tantalum vanadium oxide (TaVO5) in I4mm by PBEsol → average volume per atom 17.0 Å3/atom; vs experimental value: TaVO5 (Pnma): volume 16.19 Å³/atom (diffraction)
FeCoPdMn in Pmmm by PBEsol → average volume per atom 12.7 Å3/atom